{"formula": "cubic ordered Mg0.5Zn0.5", "sg": "Pm-3m", "case": "external pressure of 5 GPa", "xc": "LDA", "DOS within ~0.2 eV of E_F [states/eV per atom]": 0.302, "⟨v_F⟩ [10⁵ m/s]": 12.87}
{"formula": "orthorhombic B4MnMo", "sg": "Pmmm", "xc": "r²SCAN", "DOS within ~0.4 eV of E_F [states/eV per atom]": 0.381, "maximum spin magnetic moment on a single atom [Bohr magnetons]": 2.978}
{"formula": "monoclinic CeGeO4", "sg": "C2/c", "case": "at the lattice parameters of CeHfO4", "xc": "PBEsol", "reciprocal of the direction-averaged inverse hole effective mass [m_0]": 2.600}
{"formula": "tetragonal Cr6IrN2Ru", "sg": "P4/mmm", "xc": "PBE", "lattice parameter a [Å]": 3.808, "lattice constant c [Å]": 7.619, "theoretical density [g/cm3]": 9.518, "average nearest-neighbor distance [Å]": 2.061}
{"formula": "CGeTi2 MAX phase", "case": "under uniaxial strain of +3% in the [0001] direction", "xc": "r²SCAN", "mean lateral strain ε_lat [%]": -0.746}
{"formula": "tetragonal GePbSi14", "sg": "P-42m", "case": "under uniaxial strain of +1.6% in the [001] direction", "xc": "HSE06", "computed E_g (direct) [eV]": 0.548}
{"formula": "ferroelectric LiTaO3", "sg": "R3c", "case": "-4.5% biaxial strain in the (0001) plane", "xc": "HSE06@PBE", "computed E_g (direct) [eV]": 5.734, "experiment": "unstrained LiTaO3 (R3c): smallest direct gap = 4.9 eV (298 K)"}
{"formula": "orthorhombic C2Mo3", "sg": "Pnma", "case": "at the lattice parameters of Cr3C2", "xc": "LDA", "DOS within ~0.4 eV of E_F [states/eV per atom]": 0.371}
{"formula": "rhombohedral perovskite KNbO3", "xc": "SevenNet-l3i5 (machine-learned potential)", "atomic volume [A^3/atom]": 13.7, "experiment": "KNbO3 (P4mm): volume = 12.98 Å³/atom (diffraction)"}
{"formula": "tetragonal MnSb2Sr", "sg": "I-4m2", "case": "external pressure of 8 GPa", "xc": "PBEsol", "maximum spin magnetic moment on a single atom [Bohr magnetons]": 3.284, "experiment": "MnSb2Sr (orthorhombic Pnma) at ambient pressure: ordered moment = 3.8 μB (for Mn, neutron diffraction)"}
{"formula": "beta-Si3N4", "sg": "P63/m", "case": "+1.5% biaxial strain in the (0001) plane", "xc": "PBE", "lattice parameter a [Å]": 7.776, "lattice constant c [Å]": 2.909, "theoretical density [g/cm3]": 3.058, "average nearest-neighbor distance [Å]": 1.756, "shortest N nearest-neighbour distance [Å]": 1.755, "distance from N to its farthest first-shell neighbor [Å]": 1.766, "experiment": "unstrained Si3N4 (β, P63/m): a = 7.603, c = 2.909 Å, density = 3.1 g/cm³ (ceramic, hot-pressed)"}
{"formula": "monoclinic HfO6Sr2Ta", "sg": "C2/m", "xc": "PBEsol", "atomic volume [A^3/atom]": 13.2}
{"formula": "monoclinic ordered Ge0.25Si0.75O2", "sg": "C2/m", "case": "(100) in-plane biaxial strain of +1%", "xc": "HSE06@PBE", "computed E_g (direct) [eV]": 5.711}
{"formula": "hexagonal ordered InGa0.5Al0.5O3", "sg": "P-6m2", "xc": "SevenNet-l3i5+D3(BJ) (machine-learned potential)", "remark": "without LO-TO splitting", "highest-frequency Γ mode without LO–TO splitting [1/cm]": 692}
{"formula": "SC16 AsGa", "case": "(111) in-plane biaxial strain of +1.5%", "xc": "LDA", "lattice parameter a [Å]": 6.938, "theoretical density [g/cm3]": 5.755, "average nearest-neighbor distance [Å]": 2.424, "shortest As nearest-neighbour distance [Å]": 2.418, "distance from As to its farthest first-shell neighbor [Å]": 2.511, "perpendicular strain ε_⊥ along the (111) normal [%]": -0.928, "experiment": "unstrained AsGa (F-43m): density = 5.31 g/cm³ (crystalline)"}
{"formula": "monoclinic GaIn2N3", "sg": "Cm", "xc": "PBEsol", "shortest In nearest-neighbour distance [Å]": 2.118, "distance from In to its farthest first-shell neighbor [Å]": 2.190}
{"formula": "NiSi", "sg": "P4/mmm", "xc": "LDA", "atomic volume [A^3/atom]": 10.8, "experiment": "NiSi (Pnma): volume = 12.10 Å³/atom (diffraction)"}
{"formula": "Hf2PbC", "sg": "P63/mmc", "xc": "PBE", "DOS within ~0.2 eV of E_F [states/eV per atom]": 0.382}
{"formula": "tetragonal C5Hf2Nb2Ti", "sg": "I4mm", "case": "external pressure of 2 GPa", "xc": "PBEsol", "volumetric change [%]": -0.700}
{"formula": "trigonal InN3Sc2", "sg": "P-3m1", "xc": "PBE", "atomic volume [A^3/atom]": 12.0}
{"formula": "monoclinic Ga2InO6Sc", "sg": "Cm", "xc": "WC", "electron effective mass m* [m_0]": 0.25}
{"formula": "rhombohedral BiIn3O6", "sg": "R3", "xc": "SevenNet-0 (machine-learned potential)", "atomic volume [A^3/atom]": 14.1}
{"formula": "zinc-blende InP", "xc": "PBE", "atomic volume [A^3/atom]": 26.5, "experiment": "volume = 25.41 Å³/atom (diffraction)"}
{"formula": "pyrophanite (MnTiO3)", "sg": "R-3", "case": "-4.5% biaxial strain in the (0001) plane", "xc": "LDA", "net magnetization [μB/atom]": 0.00}
{"formula": "tetragonal Ru2TiW", "sg": "P4/mmm", "xc": "PET-MAD-S 1.6 (machine-learned potential)", "C44 [GPa]": 92.74, "Poisson's ratio (Voigt–Reuss–Hill average)": 0.314, "polycrystalline longitudinal sound velocity [km/s]": 5.217, "transverse elastic wave velocity in the polycrystal [km/s]": 2.719, "Debye temperature (elastic) [K]": 370.5}
{"formula": "antiperovskite Cr3GaN", "case": "-3.6% (001) biaxial strain, out-of-plane dimension fixed", "xc": "r²SCAN", "DOS within ~0.2 eV of E_F [states/eV per atom]": 0.832, "elastic strain energy [meV/atom]": 64.71, "avg. in-plane stress (+ = tension) [GPa]": -28.95}
{"formula": "tetragonal O5Ta2", "sg": "I4/mmm", "xc": "PBE0@PBE", "computed E_g (direct) [eV]": 4.128, "experiment": "O5Ta2 (Amm2): band gap = 4.0 eV (powder, diffuse reflectance)"}
{"formula": "AuCuSn2", "sg": "P-3m1", "xc": "revPBE+D3(BJ)", "remark": "without LO-TO splitting", "highest-frequency Γ mode without LO–TO splitting [1/cm]": 235}
{"formula": "monoclinic Ge4HfO8Sn", "sg": "P2/m", "xc": "MACE-MPA-0 (machine-learned potential)", "remark": "doubtful: it relaxed to a cell whose proportions differ from the given one's by over 8%; without LO-TO splitting", "highest-frequency Γ mode without LO–TO splitting [1/cm]": 648}
{"formula": "hexagonal Ag2S6TeV3", "sg": "P-62m", "xc": "r²SCAN", "lattice parameter a [Å]": 5.532, "lattice constant c [Å]": 8.037, "theoretical density [g/cm3]": 5.368, "average nearest-neighbor distance [Å]": 2.399, "shortest Te nearest-neighbour distance [Å]": 2.634, "distance from Te to its farthest first-shell neighbor [Å]": 2.634, "experiment": "a = 5.535, c = 8.025 Å (293 K, diffraction)"}
{"formula": "WTaO4", "sg": "P-421m", "xc": "PBEsol", "heat of formation [eV per atom]": -2.31}
{"formula": "rhombohedral O3Y2", "sg": "R-3c", "case": "(0001) in-plane biaxial strain of +1.5%", "xc": "PBE", "perpendicular strain ε_⊥ along the (0001) normal [%]": -1.429}